Calculations on PbCl2-type ThS<sub>2</sub> [Pnma, No. 62] with AM05 yield a lattice parameter a of 7.194 Å, a lattice parameter b of 4.230 Å and a unit cell dimension c of 8.561 Å. Measurements on it find a = 7.267, b = 4.273, c = 8.615 Å (diffraction, on the paper's own axes).

With B3LYP, we obtain for orthorhombic Cs<sub>2</sub>Ba<sub>3</sub>(P<sub>2</sub>O<sub>7</sub>)<sub>2</sub> [P2<sub>1</sub>2<sub>1</sub>2<sub>1</sub>, No. 19] a lattice parameter a of 9.087 Å, a lattice parameter b of 9.914 Å and a unit cell dimension c of 18.978 Å. Experimentally, it has a = 9.017, b = 9.606, c = 18.689 Å (296 K, diffraction, on the paper's own axes).

With rev-vdW-DF2, we obtain for antifluorite Na<sub>2</sub>S [Fm-3m, No. 225] a lattice parameter a of 6.525 Å. In experiments on it, a = 6.526 Å (antifluorite).

Calculations on hardystonite (Ca<sub>2</sub>ZnSi<sub>2</sub>O<sub>7</sub>) with revPBE yield a lattice parameter a of 7.966 Å and a unit cell dimension c of 5.115 Å. In the lab, it shows a = 7.87, c = 5.01 Å (melilite type, tetragonal).

With MS2, we obtain for B2 MgAg [Pm-3m, No. 221] a lattice parameter a of 3.289 Å. As measured, it has a = 3.32 Å (B2).

Calculations on matlockite-type BiOI with RPBE (remark: it relaxed far from the starting structure) yield a lattice parameter a of 4.072 Å and a unit cell dimension c of 11.505 Å. In experiments on it, a = 3.999, c = 9.167 Å (powder XRD).

Calculations on orthorhombic In<sub>4</sub>Te<sub>3</sub> [Pnnm, No. 58] with rVV10 yield a lattice parameter a of 13.105 Å, a lattice parameter b of 16.034 Å and a unit cell dimension c of 4.556 Å. Measurements on In4Te3 (Pnnm) find a = 12.756, b = 15.63, c = 4.441 Å (diffraction, on the paper's own axes).

Calculations on rock salt EuO with PBE+D3 yield a lattice parameter a of 5.012 Å. Measurements on EuO (Fm-3m) find a = 5.144 Å (rock salt, 300 K).

Calculations on monoclinic CsBi<sub>4</sub>Te<sub>6</sub> [C2/m, No. 12] with r2SCAN meta-GGA yield a lattice parameter a of 52.593 Å, a lattice parameter b of 4.432 Å and a unit cell dimension c of 14.715 Å. When CsBi4Te6 (C2/m) is measured, a = 51.92, b = 4.402, c = 14.512 Å (single crystal, 293 K, single-crystal X-ray diffraction, on the paper's own axes).

With HSE06 hybrid DFT, we obtain for rock salt MgO a lattice parameter a of 4.203 Å. Experimentally, it has a = 4.213 Å (face-centred cubic).

With PBE0, we obtain for hexagonal BaSn<sub>5</sub> [P6/mmm, No. 191] a lattice parameter a of 5.335 Å and a unit cell dimension c of 7.228 Å. In experiments on BaSn5 (P6/mmm), a = 5.368, c = 7.097 Å (hexagonal, AlB2-derived variant, 300 K, powder x-ray diffraction with Si internal standard).

Calculations on NaCl-type LaSb with revPBE yield a lattice parameter a of 6.594 Å. In experiments on LaSb (Fm-3m), a = 6.48 Å (NaCl type (B1)).

With revTPSS, we obtain for orthorhombic Ba<sub>2</sub>SmInTe<sub>5</sub> [Cmc2<sub>1</sub>, No. 36] a lattice parameter a of 4.585 Å, a lattice parameter b of 20.360 Å and a unit cell dimension c of 14.110 Å. When it is measured, a = 4.535, b = 20.151, c = 14.086 Å (153 K, diffraction, on the paper's own axes).

With HSE06 hybrid DFT, we obtain for bixbyite Lu<sub>2</sub>O<sub>3</sub> a lattice parameter a of 10.392 Å. In the lab, it shows a = 10.39 Å (D5_3 (bixbyite type), diffraction).

Calculations on diamond-cubic Ge [Fd-3m, No. 227] with vdW-DF-cx yield a lattice parameter a of 5.680 Å. When it is measured, a = 5.62 Å (diamond structure).

Calculations on Cs2AgVS4 [Fddd] with HSE06+D3 yield a lattice parameter a of 5.771 Å, a lattice parameter b of 13.765 Å and a unit cell dimension c of 23.448 Å. As measured, it has a = 5.846, b = 13.943, c = 24.241 Å (on the paper's own axes).

Calculations on MoSi2-type OsAl<sub>2</sub> with DFT-LDA yield a lattice parameter a of 3.134 Å and a unit cell dimension c of 8.234 Å. As measured, OsAl2 (I4/mmm) has a = 3.162, c = 8.302 Å (MoSi2 type).

With r2SCAN+D4, we obtain for monoclinic AlVTe<sub>2</sub>O<sub>8</sub> [P2<sub>1</sub>/c, No. 14] a lattice parameter a of 7.893 Å, a lattice parameter b of 4.806 Å, a unit cell dimension c of 17.588 Å and a crystallographic angle β of 113.14 °. In the lab, it shows a = 7.935 Å (298 K, X-ray diffraction, on the paper's own axes).

With r2SCAN0, we obtain for hexagonal TaSi<sub>2</sub> a lattice parameter a of 4.751 Å and a unit cell dimension c of 6.538 Å. Experimentally, it has a = 4.773, c = 6.552 Å (CrSi2 type).

With r2SCANh, we obtain for cubic YNiSb [F-43m, No. 216] a lattice parameter a of 6.317 Å. Measurements on it find a = 6.312 Å (diffraction).

Calculations on orthorhombic CoFe<sub>2</sub>O<sub>4</sub> [Imma, No. 74] with rev-vdW-DF2 yield a lattice parameter a of 5.900 Å, a lattice parameter b of 5.807 Å and a unit cell dimension c of 8.307 Å.

With OFR2, we obtain for 1T-TiTe2 [P-3m1] a lattice parameter a of 3.759 Å and a unit cell dimension c of 6.574 Å. Experimentally, it has a = 3.766, c = 6.491 Å (octahedral coordination).

With LAK, we obtain for AgAuTe4 [P2/c] a lattice parameter a of 9.273 Å, a lattice parameter b of 4.921 Å, a unit cell dimension c of 10.402 Å and a crystallographic angle β of 123.65 °. Experimentally, AgAuTe4 (P2/c) has b = 4.478 Å (X-ray structure refinement, on the paper's own axes).

With r2SCANh, we obtain for K2Mg(CO3)2 [R-3m] a lattice parameter a of 5.139 Å and a unit cell dimension c of 17.194 Å. Measurements on it find a = 5.154, c = 17.288 Å (single crystal, synchrotron single-crystal XRD).